KCo(HCO2)3 (P6322): calculated and measured properties

Volume. Calculations give 12.97 Å³/atom with r2SCAN+U. In the lab it is 12.77 Å³/atom (180 K, diffraction), 12.82 Å³/atom (293 K, diffraction) and 12.83 Å³/atom (110 K, diffraction).